[r2SCAN0] Ba7Sr8Pd(O2)16 (P1): magnetic moment per atom = 0.0 μB/atom
[r2SCAN] BaAl2Si2 (I4/mmm, No. 139): RMS Fermi velocity vF,rms = 6.33 10⁵ m/s, plasma frequency along the a axis = 3.00 eV, intraband plasma frequency for b-axis polarisation = 3.00 eV, ωp,c = 2.76 eV
[r2SCAN+rVV10] Ba4SnS5 (R-3m), (0001) surface (remark: the crystal distorts in a learned potential): semi-local DFT ionization potential (IP) = 5.10 eV, CBM depth below vacuum (semi-local functional) = 3.50 eV
[r2SCAN] ZrNi2Si2 (I4/mmm, No. 139), (112) face, non-spin-polarized: surface energy σ = 2.1 J m-2
[r2SCAN+rVV10] Cu2ZnIn2S5 (C2221, No. 20): magnetic moment per atom = 0.0 μB/atom
[r2SCAN] Hf4NbN5 (R-3m, No. 166): heat of formation = -1.7 eV/atom
[r2SCAN] LaBiO4 (C2/c, No. 15), (021) face: valence band maximum below the vacuum level = 5.8 eV
[HSE06] ScGeTe3 (R-3): calculated smallest direct band-gap energy Eg,dir = 1.57 eV, calculated band gap including spin-orbit coupling = 0.83 eV
[r2SCAN] Hf2ZrN4 (C2/m, No. 12): volume per atom = 13 Å³ per atom
[r2SCAN] IrCu72Si23 (P-6m2, No. 187): volume per atom = 12 Å³ per atom
[r2SCAN+U+rVV10] MnSnI4 (P2/c, No. 13): density = 5.02 g/cc, formation energy ΔEcp relative to the most competing phases = 10 meV atom⁻¹
[r2SCAN+U] Ca4MnF10 (R-3m, No. 166): volume per atom = 13 Å³ per atom
[r2SCAN] NdZnIn (P63/mmc, No. 194): volume per atom = 24 Å³ per atom
[LDA] Ni3Pt4Ga (I4/mmm, No. 139): calculated energy gap = 0.0 eV
[HSE06] Mg3NF3 (Pm-3m, No. 221): calculated energy gap = 5.4 eV
[r2SCAN] CeNiGe (P63/mmc, No. 194): volume per atom = 19 Å³ per atom; vs experiment: CeNiGe (Pnma): volume 18.83 Å³/atom (diffraction)